Crystal & Symmetry & System & Functional & Remark & top zone-centre optical mode [cm⁻¹] & experimental value \\
\hline
spinel NiIn$_{2}$O$_{4}$ & - & - & PET-OMat-S (machine-learned potential) & without LO-TO splitting & 557 & - \\
tetragonal PdAg$_{3}$ & I4/mmm, #139 & +3% uniaxial strain along [001], other dimensions held & EAM (force field) & without LO-TO splitting & 171 & - \\
orthorhombic In$_{2}$GaAl$_{2}$Sb$_{5}$ & Imm2, #44 & - & PET-OMat-S (machine-learned potential) & without LO-TO splitting & 296 & - \\
wurtzite AlN & P63mc & - & r²SCAN & without LO-TO splitting & 740 & AlN (F-43m): highest zone-centre phonon = 646 cm⁻¹ (film, infrared spectroscopic ellipsometry) \\
tetragonal KLaCrO$_{4}$ & I4mm, #107 & - & MACE-MPA-0 (machine-learned potential) & without LO-TO splitting & 520 & - \\
tetragonal BaPbAl$_{4}$Te$_{8}$ & P422, #89 & - & SevenNet-l3i5 (machine-learned potential) & without LO-TO splitting & 350 & - \\
orthorhombic IrCuAl & Pmmm, #47 & - & MACE-MPA-0 (machine-learned potential) & without LO-TO splitting & 340 & - \\
cuprite cuprous oxide & - & +1.5% biaxial strain in the (001) plane & rigid-ion Morse (force field) & without LO-TO splitting & 720 & unstrained Cu2O (cuprite, Pn-3m): highest zone-centre phonon = 605 cm⁻¹ (single crystal, infrared reflectance with Kramers-Kronig transformation) \\